First-principles data

Calculations on O<sub>3</sub>PdSr<sub>2</sub> in Immm with LDA (remark: doubtful: the gap is so narrow that the bands may be crossed or inverted) yield a computed lowest direct band-gap energy E<sub>dir</sub> of 0.420 eV.

With HSE06@PBE, we obtain for monoclinic silver(II) oxide (+1.6% biaxial strain in the (001) plane) a computed lowest direct band-gap energy E<sub>dir</sub> of 0.690 eV.

Calculations on CdO<sub>2</sub>Sn in P4mm with HSE06 yield a computed lowest direct band-gap energy E<sub>dir</sub> of 1.615 eV.

With WC, we obtain for aluminum fluoride (AlF<sub>3</sub>) in Pm-3m (-1% biaxial strain in the (001) plane) a computed lowest direct band-gap energy E<sub>dir</sub> of 8.412 eV. In the lab, unstrained AlF3 (R-3c) shows a band gap of 11.0 eV (approximate value).

Calculations on GaHO<sub>2</sub> in Pnnm with GW (G0W0 from PBE) yield a computed lowest direct band-gap energy E<sub>dir</sub> of 5.520 eV. When GaHO2 (Pnma) is measured, the band gap is 4.9 eV (nanostructure, UV-vis absorption).

Calculations on Ge<sub>2</sub>O<sub>8</sub>SiSn in Pm with HSE06@PBE yield a computed lowest direct band-gap energy E<sub>dir</sub> of 3.613 eV.

Calculations on HfO<sub>6</sub>SnSr<sub>2</sub> in P4/mmm (at 12 GPa) with HSEsol yield a computed lowest direct band-gap energy E<sub>dir</sub> of 6.423 eV.

Calculations on CdZn3O4 in Cm (-1% uniaxial strain along [100]) with RPBE yield a computed lowest direct band-gap energy E<sub>dir</sub> of 0.427 eV. When CdZn3O4 (alloy, P63mc) is measured, the band gap is 2.46 eV (film, near-band-edge luminescence).

With GW (G0W0 from LDA), we obtain for Cd2STe in P-4m2 a computed lowest direct band-gap energy E<sub>dir</sub> of 1.158 eV.

With PBEsol, we obtain for In₂GaAlO₆ in R3 (biaxial ε∥ = -1.2%, (0001) plane) a computed lowest direct band-gap energy E<sub>dir</sub> of 2.383 eV.

With GW (G0W0 from PBE), we obtain for LuO<sub>3</sub>Sc in P3m1 (remark: doubtful: the result may have an error that comes from the set-up or the analysis) a computed lowest direct band-gap energy E<sub>dir</sub> of 4.563 eV.

Calculations on Be<sub>3</sub>MgO<sub>4</sub> in I-42m with HSE06@PBE yield a computed lowest direct band-gap energy E<sub>dir</sub> of 7.466 eV.

Calculations on wurtzite aluminum arsenide with GW (G0W0 from LDA) yield a computed lowest direct band-gap energy E<sub>dir</sub> of 2.234 eV. Measurements on AlAs (F-43m) find a smallest direct gap of 2.9 eV (300 K).

Calculations on a two-dimensional crystal of thallium gallium telluride (TlGaTe<sub>2</sub>) with PW91 yield a computed lowest direct band-gap energy E<sub>dir</sub> of 0.675 eV.

With PBE, we obtain for anatase (titanium dioxide) (+4.5% shear strain between [100] and [001]) a computed lowest direct band-gap energy E<sub>dir</sub> of 2.479 eV. Measurements on unstrained TiO2 (anatase, I41/amd) find a smallest direct gap of 3.5 eV.

With HSE06, we obtain for Sc2InAlN4 in P2/m (-1.5% biaxial strain in the (001) plane) a computed lowest direct band-gap energy E<sub>dir</sub> of 2.618 eV.

With PBEsol, we obtain for AlAsGaSb in P3m1 (at 1 GPa) a computed lowest direct band-gap energy E<sub>dir</sub> of 0.296 eV.

Calculations on zinc-blende gallium nitride in F-43m with mBJ yield a computed lowest direct band-gap energy E<sub>dir</sub> of 2.914 eV. As measured, GaN (F-43m) has a band gap of 3.3 eV (zincblende, 0 K).

Calculations on O<sub>5</sub>SnW in I4mm (at 3 GPa) with PBE yield a computed lowest direct band-gap energy E<sub>dir</sub> of 2.379 eV.

Calculations on YIn2AlN4 in P2/m with r2SCAN+rVV10 yield a computed lowest direct band-gap energy E<sub>dir</sub> of 1.234 eV.

With PBEsol+D3(BJ), we obtain for In4Se3S in P3m1 (-1% biaxial strain in the (0001) plane) a computed lowest direct band-gap energy E<sub>dir</sub> of 0.518 eV.

Calculations on BaSrHf2O6 in P4/mmm (+1.5% biaxial strain in the (001) plane) with PBE yield a computed lowest direct band-gap energy E<sub>dir</sub> of 3.950 eV.

With HSE06, we obtain for MoS<sub>2</sub>Se<sub>2</sub>W in Pm a computed lowest direct band-gap energy E<sub>dir</sub> of 1.711 eV. In experiments on MoS2Se2W (alloy, P63/mmc), the optical gap is 1.74 eV (nanostructure, UV-Vis absorbance).

With HSE06@PBE, we obtain for La2SSe2 in P-6m2 (+2.4% biaxial strain in the (10-10) plane, other dimensions held) a computed lowest direct band-gap energy E<sub>dir</sub> of 2.438 eV.

Calculations on zinc-blende cadmium sulfide in F-43m with PBEsol yield a computed lowest direct band-gap energy E<sub>dir</sub> of 0.893 eV. When CdS (F-43m) is measured, the band gap is 2.53 eV (zincblende, 300 K, direct).

With GW (G0W0 from PBE), we obtain for Pb<sub>2</sub>SSe in R-3m (at 2 GPa) a computed lowest direct band-gap energy E<sub>dir</sub> of 0.686 eV. In the lab, PbS0.5Se0.5 (alloy, Fm-3m) at ambient pressure shows a band gap of 0.33 eV (300 K).

Calculations on Bi2O2Te in R3m with HSE06@PBE yield a computed lowest direct band-gap energy E<sub>dir</sub> of 0.708 eV.

With LDA, we obtain for Cd<sub>3</sub>O<sub>5</sub>Zn<sub>2</sub> in R-3m (on the lattice of Mg3Zn2O5) a computed lowest direct band-gap energy E<sub>dir</sub> of 0.773 eV. Experiment gives Cd0.6Zn0.4O (alloy, Fm-3m) a smallest direct gap of 2.7 eV (film).

With r²SCAN, we obtain for BaCd<sub>2</sub>P<sub>2</sub> in P-3m1 a computed lowest direct band-gap energy E<sub>dir</sub> of 1.145 eV. As measured, it has a band gap of 1.46 eV (powder, photoluminescence).

With HSE06@PBE, we obtain for Ge<sub>5</sub>N<sub>8</sub>Si in Pm (-0.75% biaxial strain in the (001) plane) a computed lowest direct band-gap energy E<sub>dir</sub> of 4.120 eV.

With PBE+D3(BJ), we obtain for demicheleite-(Br) (bismuth sulfobromide) (+2.4% uniaxial strain along [010]) a computed lowest direct band-gap energy E<sub>dir</sub> of 1.926 eV. In experiments on BiSBr (Pnma), the smallest direct gap is 1.97 eV (nanostructure, diffuse reflectance).

With HSE06@PBE, we obtain for r-boron nitride in R3m a computed lowest direct band-gap energy E<sub>dir</sub> of 6.132 eV. In experiments on BN (hexagonal (layered), P63/mmc), the smallest direct gap is 6.42 eV (film, 300 K, photocurrent excitation spectroscopy).